Computed values

| compound | symmetry | case | theory | remark | result | expt. |
|---|---|---|---|---|---|---|
| ZrB12 | Fm-3m | +2% biaxial strain in the (001) plane | HSE | - | theoretical electronic band gap 0.00 eV | unstrained ZrB12 (Fm-3m): band gap = 0 eV (a metal, no gap) |
| ordered Hf0.5Ti0.5Te2 | P2/m, #10 | - | HSE06+D3(BJ) | - | near-Fermi-level density of states (DOS, window half-width ≈ 0.4 eV) 0.247 states/eV per atom | - |
| Ba4AsS3 | Pm-3m, #221 | (111)-plane biaxial strain: +2.4% | TASK | - | theoretical electronic band gap 0.00 eV | - |
| In2Ga2N3As | R3m, #160 | - | PET-OMAD-S (machine-learned potential) | - | mean atomic volume 16.0 Å3/atom | - |
| InS | - | sheet | HSE06@PBE | - | theoretical electronic band gap 2.56 eV | - |
| Co-Pd-Ni compound CoPd3Ni3 | R3m, #160 | - | EAM (force field) | without LO-TO splitting | maximum zone-center phonon frequency (no LO-TO splitting) 286 1/cm | - |
| USbTe | P4/nmm, #129 | - | GGA-PBEsol | - | formation energy from the elements -0.46 eV atom⁻¹ | - |
| Rh-Co-Bi compound Rh2CoBi | I4/mmm, #139 | spin-parallel state | SCAN+rVV10 | - | near-Fermi-level density of states (DOS, window half-width ≈ 0.4 eV) 0.357 states/eV per atom; spin polarization around the Fermi energy 9.59 %; largest atomic spin magnetic moment 2.028 μB | - |
| CaTiCl6 | R-3m | - | r²SCAN+D3(BJ) | doubtful: it relaxed to a cell whose proportions differ from the given one's by over 8% | εs 5.7 | - |
| AgIn3N2Se2 | P-4m2, #115 | - | M06-SX | - | theoretical electronic band gap 0.00 eV | - |
| K2CdSiTe4 | Fmm2, #42 | (010)-plane biaxial strain: +1.5% | GGA-PBEsol | - | CBM effective mass 0.47 m0 | - |
| HfZrPdS6 (hafnium zirconium palladium sulfide) | P1, #1 | +2% (010) biaxial strain, out-of-plane dimension fixed | WC | doubtful | CBM effective mass 0.59 m0 | - |
| SiO2 | P42/mnm, #136 | in the unit cell of GeO2 | WC | - | theoretical electronic band gap 2.57 eV | unstrained SiO2 (amorphous, fused silica): band gap = 9.0 eV (298 K) |
| MnFe6Ge | P-6m2 | +3.6% uniaxial strain along [11-20] | GGA-PBEsol | doubtful: the cells may differ in a second way, such as a distortion that only some of them made, so their differences needn't come from the stated change | near-Fermi-level density of states (DOS, window half-width ≈ 0.2 eV) 1.040 states/eV per atom | - |
| Mg-Mn-Au compound MgMnAu2 | Fm-3m, #225 | - | GGA-PBEsol | - | magnetization M 1.01 μB per atom | - |
| CoCuBi | F-43m | - | HSEsol | - | near-Fermi-level density of states (DOS, window half-width ≈ 0.2 eV) 0.341 states/eV per atom; spin polarization around the Fermi energy -11.39 %; largest atomic spin magnetic moment 1.972 μB | - |
| Mg2CdZnTe4 (magnesium cadmium zinc telluride) | I-42m, #121 | - | DD-RSH-CAM | - | theoretical electronic band gap 2.73 eV | - |
| Ti4TaCrSi4 | P3m1 | - | r²SCAN | doubtful | formation energy from the elements 0.08 eV atom⁻¹ | - |
| Ba4Rh2Au2CN | I4/mmm, #139 | - | WC | - | mean atomic volume 24.6 Å3/atom | - |
| Cr2B3 (chromium boride) | Cmcm, #63 | +1% [010] uniaxial strain | SevenNet-l3i5 (machine-learned potential) | - | E_strained − E_unstrained 0.839 meV per atom; σ (uniaxial, tension positive) 3.400 GPa | - |
| Ta-Nb-Co-Al compound TaNb2Co2Al7 | Cm, #8 | - | SevenNet-0 (machine-learned potential) | - | bulk elastic modulus 157 GPa | - |
| CuClI | P-1, #2 | +1.5% [100] uniaxial strain | rev-vdW-DF2 | - | mean atomic volume 25.9 Å3/atom | - |
| TaAlN (tantalum aluminum nitride) | P4/nmm, #129 | - | GGA-PBEsol | - | formation energy from the elements -0.70 eV atom⁻¹ | - |
| CuPbH6 (copper lead hydride) | R-3m, #166 | - | r²SCAN | - | formation energy from the elements 0.50 eV atom⁻¹ | - |
| CaNi2Sb2 (calcium nickel antimonide) | P4/nmm, #129 | - | r²SCAN-L | - | near-Fermi-level density of states (DOS, window half-width ≈ 0.2 eV) 0.556 states/eV per atom | - |
| Cr-Fe compound Cr3Fe | Pm-3n, #223 | - | MEAM (force field) | - | arithmetic mean of the Voigt and Reuss shear moduli 92.86 GPa; aggregate Young's modulus Y (VRH) 239.2 GPa; c11 376.4 GPa; c12 94.30 GPa; c44 69.76 GPa; Poisson's ratio (Voigt–Reuss–Hill average) 0.288 | - |
| LiHf2Cl6 (lithium hafnium chloride) | P-31m, #162 | - | DFT-LDA | without LO-TO splitting | maximum zone-center phonon frequency (no LO-TO splitting) 321 1/cm | - |
| GeTiO3 | Pm-3m | - | GGA-PBEsol | doubtful | mh* (harmonic average over directions) 1.421 m0 | - |
| Mn6GaGe (manganese gallium germanide) | P4/mmm, #123 | (100)-plane biaxial strain: +2% | GGA-PBEsol | - | near-Fermi-level density of states (DOS, window half-width ≈ 0.2 eV) 0.963 states/eV per atom; spin polarization around the Fermi energy -3.79 %; largest atomic spin magnetic moment 2.802 μB; E_strained − E_unstrained 4.645 meV per atom; average in-plane stress (tensile positive) 2.780 GPa | - |
| HfTaSi4C6 | Cm, #8 | - | MACE-MPA-0 (machine-learned potential) | - | mean atomic volume 12.0 Å3/atom | - |
| V2Ta3Nb2C7 (vanadium tantalum niobium carbide) | R3m, #160 | - | SG4 | doubtful: it includes the strain energy of another functional's geometry | formation energy from the elements -0.59 eV atom⁻¹ | - |
| YCr2Si2 (yttrium chromium silicide) | I4/mmm, #139 | (001)-plane biaxial strain: +2% | GGA-PBEsol | - | a 3.936 angstrom; unit-cell edge length c 10.43 angstrom; volumetric mass density 5.121 g/cm^3; mean NN distance 2.538 angstrom; shortest Cr nearest-neighbour distance 2.413 angstrom; largest Cr–ligand distance in the first coordination shell 2.413 angstrom | - |